tetragonal rhodium gallium boride (Rh2GaB2) in I4/mmm by vdW-DF-C09 => cell volume per atom 11.1 A^3/atom
orthorhombic magnesium cadmium zinc telluride (MgCdZnTe3) in Imm2 by GGA-PBEsol => cell volume per atom 31.7 A^3/atom
indium monotelluride-II by GGA-PBEsol => cell volume per atom 29.2 A^3/atom [expt.: volume 29.22 Å³/atom (diffraction)]
monoclinic scandium gallium aluminum nitride (Sc2GaAlN4) in P2/m, +1% uniaxial strain along [100] by r²SCAN => cell volume per atom 10.2 A^3/atom
tetragonal MgB2GeN4 in I-42m, +2.4% uniaxial strain along [100] by GGA-PBEsol => cell volume per atom 8.5 A^3/atom
monoclinic lanthanum gallium lead germanide (La4Ga2Pb3Ge3) in C2 by HISS => cell volume per atom 27.2 A^3/atom
rhombohedral sodium rhodium fluoride (NaRhF6) in R-3 by BLYP => cell volume per atom 15.2 A^3/atom
tetragonal silver copper thallium sulfide (AgCuTl2S4) in I-42m by r²SCAN => cell volume per atom 23.9 A^3/atom
tetragonal manganese indium gallium telluride (MnInGaTe4) in I-4 by PET-OMat-S (machine-learned potential) (remark: not the ground state) => cell volume per atom 34.0 A^3/atom
LiPN2 in I-42d by PET-OMAD-S (machine-learned potential) => cell volume per atom 9.3 A^3/atom [expt.: volume 9.31 Å³/atom (diffraction)]
Zr2TiSe4Te2 in C2/m by rVV10 => cell volume per atom 26.9 A^3/atom
tetragonal sodium aluminum silicide (NaAlSi) in P4/nmm by GGA-PBEsol => cell volume per atom 20.5 A^3/atom [expt.: volume 21.03 Å³/atom (diffraction)]
orthorhombic intermetallic Mo2RuNi in Cmmm by LDA => cell volume per atom 13.4 A^3/atom
ZrSe2 in P63mc by SCAN+rVV10 => cell volume per atom 26.1 A^3/atom
Ta2V3CN4 in P3m1 by AM05 => cell volume per atom 9.5 A^3/atom
tetragonal MgRb2SiS4 in I-42m by GGA-PBEsol => cell volume per atom 24.7 A^3/atom